Simulation summary

| formula | system | theory | mean atomic volume [Å3/atom] | experimental value |
|---|---|---|---|---|
| sarcopside-type Ni3P2O8 | at 9 gigapascals | SevenNet-l3i5 (machine-learned potential) | 10.1 | Ni3P2O8 (P21/c) at ambient pressure: volume = 10.65 Å³/atom (diffraction) |